Calculated properties

DFT-PBE gives zinc blende InP (-1.2% uniaxial strain parallel to [111]) a volume of 26 Å³ per atom. In the lab, unstrained InP (F-43m) shows a volume of 25.03 Å³/atom (diffraction).
DFT-PBEsol predicts that Mo₂CGe (P6̄m2) has a density of 9.043 g/cm³, a mean distance to the nearest neighbour of 2.296 Å, a lattice constant a of 2.979 Å, a lattice constant c of 6.608 Å and a mean distance from the Ge site to its 6 nearest neighbours of 2.589 Å.
DFT-PBEsol predicts that NbTa₂N₃ (R32) ((0001) biaxial strain, ε = +2.4%) has an energy relative to the unstrained cell of 29.07 meV/atom and a mean in-plane stress, positive in tension of 17.69 GPa.
DFT-PBEsol gives TlCl (Fm3̄m) (with the lattice vectors of CsCl) a bulk modulus of 4 GPa. Measurements on unstrained TlCl (CsCl type, Pm-3m) find a bulk modulus of 23.63 GPa (single crystal, 298 K, adiabatic, ultrasonic pulse).
DFT-PBEsol predicts that MoTiN₂ (P6₃/mmc) has a lowest optical phonon at the zone centre (negative if imaginary) of 133.3 cm⁻¹, a resistivity from phonons at 300 K (in the basal plane) of 56.97 μΩ cm, a resistivity from phonons at 300 K (along c) of 138.8 μΩ cm, an electron-phonon coupling constant λ of 0.686 and an electrons' mean free path at 300 K of 1.881 nm.
HSE06@PBE predicts that SnKSb (P6₃mc) (with the lattice vectors of KSnAs) has a calculated band gap of 1.0 eV. In the lab, unstrained SnKSb (P63mc) shows a band gap of 0.54 eV (powder, diffuse reflectance).
SCAN predicts that NbTi₂CN₂ (I4mm) has a density of states within about 0.2 eV of the Fermi level of 0.303 states/eV per atom.
GFN1-xTB (tight binding) gives Si₂GeSn (P4̄m2) ((001) biaxial strain, ε = +1%) an energy relative to the unstrained cell of 1.407 meV/atom and a mean in-plane stress, positive in tension of 0.892 GPa.
DFT-PBE predicts that In₃Ag (P6̄m2) has a density of states within about 0.2 eV of the Fermi level of 0.388 states/eV per atom.
DFT (LDA) predicts that AlCuPt₂ (P4/mmm) has a formation energy of -0.7 eV per atom.
DFT-r2SCAN predicts that GaTi₂ (P6₃/mmc) has a calculated band gap of 0.0 eV.
GW (G0W0@PBE) gives rock salt BaTe a calculated band gap of 2.5 eV.